Mg2SeS in P-4m2 by Boltzmann equation in r²SCAN -> share of the lattice thermal conductivity that is tunnelling between modes at 300 K by the Boltzmann equation in r2SCAN 0.32 %, ratio of the best direction's lattice thermal conductivity to the worst's at 300 K by the Boltzmann equation in r2SCAN 1.29, lattice thermal conductivity in its worst direction at 300 K by the Boltzmann equation in r2SCAN 17.15 W/(m K), mean width of the phonons, as a share of their frequency, at 300 K by the Boltzmann equation in r2SCAN 0.70 %, mean lattice thermal conductivity at 300 K by the Boltzmann equation in r2SCAN 20.44 W/(m K)
Ca6ZrO8 in Fm-3m, No. 225 by Boltzmann equation in r²SCAN -> share of the lattice thermal conductivity that is tunnelling between modes at 300 K by the Boltzmann equation in r2SCAN 5.59 %, ratio of the best direction's lattice thermal conductivity to the worst's at 300 K by the Boltzmann equation in r2SCAN 1.00, lattice thermal conductivity in r2SCAN at 300 K in the worst direction 7.44 W/(m K), mean width of the phonons, as a share of their frequency, at 300 K by the Boltzmann equation in r2SCAN 1.91 %, mean lattice thermal conductivity at 300 K by the Boltzmann equation in r2SCAN 7.44 W/(m K)
Sr6HfO8 in Fm-3m, No. 225 by Boltzmann equation in r²SCAN -> share of the lattice thermal conductivity that is tunnelling between modes at 300 K by the Boltzmann equation in r2SCAN 6.79 %, ratio of the best direction's lattice thermal conductivity to the worst's at 300 K by the Boltzmann equation in r2SCAN 1.00, lattice thermal conductivity in its worst direction at 300 K by the Boltzmann equation in r2SCAN 4.83 W/(m K), mean width of the phonons, as a share of their frequency, at 300 K by the Boltzmann equation in r2SCAN 2.74 %, mean lattice thermal conductivity at 300 K by the Boltzmann equation in r2SCAN 4.83 W/(m K), mean lattice thermal conductivity in r2SCAN at 300 K in grains of 20 nm 2.05 W/(m K)
Sr3AlAs3 in Cmce, No. 64 by Boltzmann equation in r²SCAN+rVV10 -> share of the lattice thermal conductivity that is tunnelling between modes at 300 K by the Boltzmann equation in r2SCAN 11.78 %, ratio of the best direction's lattice thermal conductivity to the worst's at 300 K by the Boltzmann equation in r2SCAN 1.26, lattice thermal conductivity in its worst direction at 300 K by the Boltzmann equation in r2SCAN 1.66 W/(m K), mean width of the phonons, as a share of their frequency, at 300 K by the Boltzmann equation in r2SCAN 1.38 %, mean lattice thermal conductivity in r2SCAN with dispersion forces at 300 K 1.81 W/(m K)
rutile GeO2 in P42/mnm by Boltzmann equation in r²SCAN -> share of the lattice thermal conductivity that is tunnelling between modes at 300 K by the Boltzmann equation in r2SCAN 1.00 %, ratio of the best direction's lattice thermal conductivity to the worst's at 300 K by the Boltzmann equation in r2SCAN 1.60, lattice thermal conductivity in its worst direction at 300 K by the Boltzmann equation in r2SCAN 39.02 W/(m K), mean width of the phonons, as a share of their frequency, in r2SCAN at 300 K 0.9 %, mean lattice thermal conductivity in r2SCAN at 300 K 46.78 W/(m K) [measured: GeO2 (P42/mnm): thermal conductivity 52.9 W/(m K) (film, 1100 nm, along c, 300 K, time-domain thermoreflectance)]
Cs2P2S6 in Immm, No. 71 by Boltzmann equation in r²SCAN+rVV10 -> share of the lattice thermal conductivity that is tunnelling between modes at 300 K by the Boltzmann equation in r2SCAN 10.87 %, ratio of the best direction's lattice thermal conductivity to the worst's at 300 K by the Boltzmann equation in r2SCAN 2.11, lattice thermal conductivity in its worst direction at 300 K by the Boltzmann equation in r2SCAN 0.51 W/(m K), mean width of the phonons, as a share of their frequency, at 300 K by the Boltzmann equation in r2SCAN 4.27 %, mean lattice thermal conductivity at 300 K by the Boltzmann equation in r2SCAN 0.78 W/(m K)
Cd4GeSe6 in Cc, No. 9 by Boltzmann equation in r²SCAN -> share of the lattice thermal conductivity that is tunnelling between modes at 300 K by the Boltzmann equation in r2SCAN 14.10 %, ratio of the best direction's lattice thermal conductivity to the worst's at 300 K by the Boltzmann equation in r2SCAN 1.20, lattice thermal conductivity in its worst direction at 300 K by the Boltzmann equation in r2SCAN 0.86 W/(m K), mean width of the phonons, as a share of their frequency, at 300 K by the Boltzmann equation in r2SCAN 2.88 %, mean lattice thermal conductivity at 300 K by the Boltzmann equation in r2SCAN 0.96 W/(m K)
Dy2TeS2 in Immm, No. 71 by Boltzmann equation in r²SCAN -> share of the lattice thermal conductivity that is tunnelling between modes at 300 K by the Boltzmann equation in r2SCAN 1.70 %, ratio of the best direction's lattice thermal conductivity to the worst's at 300 K by the Boltzmann equation in r2SCAN 1.98, lattice thermal conductivity in its worst direction at 300 K by the Boltzmann equation in r2SCAN 2.88 W/(m K), mean width of the phonons, as a share of their frequency, in r2SCAN at 300 K 4.0 %, mean lattice thermal conductivity at 300 K by the Boltzmann equation in r2SCAN 4.52 W/(m K)
Li2MgSiS4 in Pmn21, No. 31 by Boltzmann equation in r²SCAN+rVV10 -> share of the lattice thermal conductivity that is tunnelling between modes at 300 K by the Boltzmann equation in r2SCAN 1.54 %, ratio of the best direction's lattice thermal conductivity to the worst's at 300 K by the Boltzmann equation in r2SCAN 1.85, lattice thermal conductivity in its worst direction at 300 K by the Boltzmann equation in r2SCAN 6.34 W/(m K), mean width of the phonons, as a share of their frequency, at 300 K by the Boltzmann equation in r2SCAN 0.97 %, mean lattice thermal conductivity at 300 K by the Boltzmann equation in r2SCAN 9.90 W/(m K)
BaSiP2 in C2/c, No. 15 by Boltzmann equation in r²SCAN+rVV10 -> share of the lattice thermal conductivity that is tunnelling between modes at 300 K by the Boltzmann equation in r2SCAN 20.24 %, ratio of the best direction's lattice thermal conductivity to the worst's at 300 K by the Boltzmann equation in r2SCAN 1.80, lattice thermal conductivity in its worst direction at 300 K by the Boltzmann equation in r2SCAN 0.73 W/(m K), mean width of the phonons, as a share of their frequency, at 300 K by the Boltzmann equation in r2SCAN 3.67 %, mean lattice thermal conductivity at 300 K by the Boltzmann equation in r2SCAN 1.12 W/(m K)
CaV2O6 in C2/m, No. 12 by Boltzmann equation in r²SCAN -> share of the lattice thermal conductivity that is tunnelling between modes at 300 K by the Boltzmann equation in r2SCAN 10.81 %, ratio of the lattice thermal conductivity in r2SCAN at 300 K in the best direction to that in the worst 3.68, lattice thermal conductivity in r2SCAN at 300 K in the worst direction 1.87 W/(m K), mean width of the phonons, as a share of their frequency, in r2SCAN at 300 K 3.8 %, mean lattice thermal conductivity at 300 K by the Boltzmann equation in r2SCAN 4.06 W/(m K)
Na4MgSi2Se6 in C2, No. 5 by Boltzmann equation in r²SCAN -> share of the lattice thermal conductivity that is tunnelling between modes at 300 K by the Boltzmann equation in r2SCAN 18.00 %, ratio of the best direction's lattice thermal conductivity to the worst's at 300 K by the Boltzmann equation in r2SCAN 1.51, lattice thermal conductivity in r2SCAN at 300 K in the worst direction 0.89 W/(m K), mean width of the phonons, as a share of their frequency, at 300 K by the Boltzmann equation in r2SCAN 3.80 %, mean lattice thermal conductivity at 300 K by the Boltzmann equation in r2SCAN 1.11 W/(m K)